First-principles data

Sn3Ir4La2Ge (P-4m2, #115), neutral Sn-on-Ir antisite (site 1 of 3), vs. pure elements, 30 atoms/cell | PBEsol | ΔEf 0.92 eV
pyrite-type FeTe2, (001)-oriented surface, 6.2-Å-thick slab | HSE06 (remark: doubtful: this k-mesh is coarse for a metal) | valence band maximum below the vacuum level 5.71 eV
Pb2GeBr6 (P-31m), Sb substituting for Pb, 1 in 6 | MS-B86bl (remark: doubtful: the cell's symmetry or starting geometry may have kept it from a lower structure) | net magnetic moment of the simulation cell (spin only) 1 Bohr magnetons | largest local magnetic moment (spin contribution) 0.291 Bohr magnetons
Ta3HfC2As2 (P3m1, #156), (11-20)-oriented surface, 8.3-Å-thick slab | HISS (remark: doubtful: it includes the strain energy of another functional's geometry) | surface energy γ 2.63 J/m^2
Hf2Sc7 (P-31m, #162), neutral Sc vacancy (next to 6 Hf and 6 Sc), Sc-rich case, periodic cell with 27 atoms | SevenNet-0 (machine-learned potential) | ΔEf 1.46 eV
Zn2Pd3Nb (P4/mmm, #123), Ta substituting for Nb, site fraction 1/4 | LDA (remark: doubtful: it includes the strain energy of another functional's geometry) | energy of substitution -0.02 eV
RbCs2AsF6 (Fm-3m, #225), Pb substituting for As, site fraction 1/4 | r2SCAN+rVV10 | net magnetic moment of the simulation cell (spin only) 1 Bohr magnetons | largest local magnetic moment (spin contribution) 0.234 Bohr magnetons
SnPb3Se4 (C2/m, #12), (010)-oriented surface, 6.4-Å-thick slab | PBEsol | surface energy γ 0.56 J/m^2
K2LiNiF6 (Fm-3m), Sr substituting for K, 1 in 6 | r²SCAN (remark: doubtful) | energy of substitution -5.24 eV
CoYSi (P4/nmm, #129), neutral Si-on-Co antisite, vs. pure elements, 24 atoms/cell | PBEsol | ΔEf 0.93 eV
CuSe2Cl (P21/c), sheet, 3 layers | HISS+SOC | computed direct gap Eg,dir 2.050 eV | harmonic average of the effective mass of holes over crystal directions 1.372 m₀ [experimental value: bulk CuSe2Cl (P21/c): band gap 1.45 eV]
IrRuMoW (Pmmm, #47), neutral Ir vacancy, periodic cell with 32 atoms | PBEsol | electronic density of states near the Fermi level (within about 0.4 eV) 0.780 states/eV per atom
ζ′-SnAu5, Rh substituting for Sn, site fraction 1/4 | r2SCAN+SOC | electronic density of states near the Fermi level (within about 0.4 eV) 0.373 states/eV per atom
Ti2Se3 (R-3c), (10-11) surface, 10.3 Å film | r2SCAN+D3(BJ)-ATM | surface energy γ 0.98 J/m^2
half-Heusler NiTiSb | PBEsol | V/N 16.9 A^3/atom [experimental value: volume 16.92 Å³/atom (diffraction)]
CsCl-type TlSm, neutral Sm vacancy, Sm-rich case, periodic cell with 32 atoms | MACE-MPA-0 (machine-learned potential) | ΔEf 1.35 eV